Simulation summary

We ran SCAN on a sheet of BeAl2S4 and found that its electron affinity is 3.16 eV.
We ran PET-OMat-S (machine-learned potential) on KLaO₆Ti₂ in I-42m (uniaxial strain ε = +2% along [001]) and found that its energy relative to the unstrained cell is 3.174 meV/atom and its uniaxial stress, positive in tension is 4.116 GPa.
When GeHfN₈Si₄ in Pm (biaxially strained by -1.2% in the (001) plane) is calculated with GFN1-xTB (tight binding) (remark: doubtful), the hole mass (harmonic mean over directions) is 2.405 m_e.
When GaLuO₃ in P3m1 (biaxially strained by -2.4% in the (0001) plane) is calculated with PBEsol (remark: doubtful), the lattice constant a is 3.224 Å, the lattice constant c is 6.605 Å and the mean distance to the nearest neighbour is 1.948 Å.
We ran PBEsol on cubic perovskite CrF₃K and found that its net moment is 0.80 μB per atom.
We ran PBEsol on CGe₃Ti₄ in Pm and found that its volume is 16.5 Å³ per atom.
We ran rev-vdW-DF2 on ordered Sn₀.₁₂₅Ge₀.₈₇₅S₀.₂₅Se₀.₇₅ in Pm and found that its lattice constant a is 4.355 Å, its lattice constant b is 3.886 Å, its lattice constant c is 22.12 Å, its density is 5.168 g/cm³, its mean distance to the nearest neighbour is 2.553 Å and its β of the conventional cell is 90.60 °.
We ran PBE on a two-dimensional structure of InSbSeTe₂ (using the BiSbSeTe₂ cell parameters) (remark: doubtful) and found that its electron affinity is 4.87 eV.
Measurements on unstrained LiNiO2 (R-3m) find a density of 4.78 g/cm³. Measurements on unstrained LiNiO2 (α-NaFeO2 type, R-3m) find a = 2.878, c = 14.19 Å. We ran PBE on layered LiNiO2 in R-3m (+1.5% biaxial strain in the (0001) plane) and found that its lattice constant a is 2.940 Å, its lattice constant c is 14.06 Å, its density is 4.621 g/cm³, its mean distance to the nearest neighbour is 2.025 Å, its shortest distance from O to its first shell of neighbours is 1.984 Å and its longest distance from O to its first shell of neighbours is 2.148 Å.
When ordered MgS₀.₂₅Se₀.₂₅Te₀.₅ in Pm (at a pressure of 1.5 GPa) is calculated with PBE (remark: doubtful), the hole mass (harmonic mean over directions) is 0.626 m_e.
We ran PBE on ordered Hf₀.₇₅Zr₀.₂₅O₂ in Amm2 (uniaxial strain ε = -2.4% along [010]) and found that its hole mass (harmonic mean over directions) is 1.157 m_e.
When Al₂BN₃ in P6₃mc is calculated with r2SCAN, the mean electron mass is 0.49 electron masses.
When KNaGa2Te4 in I422 (+1% uniaxial strain along [110]) is calculated with MACE-MPA-0 (machine-learned potential), the energy relative to the unstrained cell is 0.229 meV/atom and the uniaxial stress, positive in tension is 0.221 GPa.
We ran PBEsol on CsF₁₃Sb₄ in I-4 and found that its lowest optical phonon at the zone centre (negative if imaginary) is 43.64 cm⁻¹, its mean electronic relative permittivity is 2.776, its long-wavelength refractive index (mean over directions) is 1.666 and its birefringence (extraordinary less ordinary index) is 0.006.
When BiCuSe₂ in R-3m is calculated with LDA, the density of states within about 0.2 eV of the Fermi level is 0.148 states/eV per atom and the mean Fermi velocity is 5.472 10⁵ m/s.
When Pd3PtAl3Ge in R3 (+1.6% biaxial strain in the (0001) plane) is calculated with PET-OMAD-S (machine-learned potential), the volume is 14.7 Å³ per atom.
We ran LDA on a two-dimensional structure of ordered Ta₀.₅Nb₀.₅SeSI₂ (uniaxial ΔL/L_0 = +0.75% along the in-plane direction orthogonal to a shortest lattice vector) and found that its electron affinity is 3.96 eV.
When InO₄Ta in Cmmm (biaxially strained by +2% in the (100) plane) is calculated with PBEsol, the calculated band gap is 2.32 eV.
We ran PBEsol on Zr2TlC in P63/mmc (+3% biaxial strain in the (11-20) plane, other dimensions held) and found that its density of states within about 0.2 eV of the Fermi level is 0.294 states/eV per atom and its mean in-plane stress, positive in tension is 8.016 GPa.
When ordered In₀.₅Ga₀.₅Se in R3m is calculated with PBE+D3(BJ), the calculated band gap is 0.34 eV.
We ran PBEsol on ordered Al₀.₅Ga₀.₅BN₂ in Amm2 (uniaxial strain ε = -1% along [001]) and found that its lowest optical phonon at the zone centre (negative if imaginary) is 199.0 cm⁻¹, its mean electronic relative permittivity is 5.136 and its long-wavelength refractive index (mean over directions) is 2.266.
We ran PBE on O₆SnSr₂Ti in Pmm2 and found that its energy of formation is -2.64 eV per atom.
We ran PBE on Hf₃N₈Si₃ in Pm (remark: doubtful: it includes the strain energy of another functional's geometry) and found that its energy of formation is -1.15 eV per atom.
When FeNi₃Zr₂ in R-3m is calculated with optB86b-vdW, the density of states within about 0.2 eV of the Fermi level is 1.128 states/eV per atom, the spin polarisation near the Fermi level is -29.55 % and the largest spin moment on one atom is 0.944 μB.
When TaTiNb2Cu4 in P4mm (at 16 GPa) is calculated with vdW-DF2, the volume is 14.5 Å³ per atom.
As measured, unstrained ZnS (6H, P63mc) has a band gap of 3.84 eV. When 6H-ZnS in P63mc (-0.8% biaxial strain in the (0001) plane) is calculated with GLLB-SC, the calculated smallest direct gap is 3.785 eV.
We ran mBJ on Sr2BiNbO6 in I4/m (at 2.5 GPa) and found that its calculated band gap is 2.62 eV.
When CSi2O6 in C222 is calculated with PBEsol, the mean electron mass is 0.55 electron masses.
When ordered Hf₀.₂₅Ti₀.₇₅N in C2/m (biaxially strained by -3% in the (100) plane) is calculated with GFN1-xTB (tight binding), the energy relative to the unstrained cell is 22.64 meV/atom and the mean in-plane stress, positive in tension is -13.91 GPa.
When HfO2 (P21/c) is measured, the volume is 11.53 Å³/atom (diffraction). We ran SevenNet-l3i5 (machine-learned potential) on ferroelectric orthorhombic HfO₂ and found that its volume is 11.3 Å³ per atom.
We ran rev-vdW-DF2 on CuFeI4 in Cm (-4.5% biaxial strain in the (001) plane, other dimensions held) and found that its density of states within about 0.2 eV of the Fermi level is 1.062 states/eV per atom, its spin polarisation near the Fermi level is -27.08 %, its largest spin moment on one atom is 3.284 μB, its energy relative to the unstrained cell is 27.25 meV/atom and its mean in-plane stress, positive in tension is -3.495 GPa.
We ran PET-OMat-S (machine-learned potential) on Ti2AlCu in P4mm and found that its energy of formation is -0.24 eV per atom.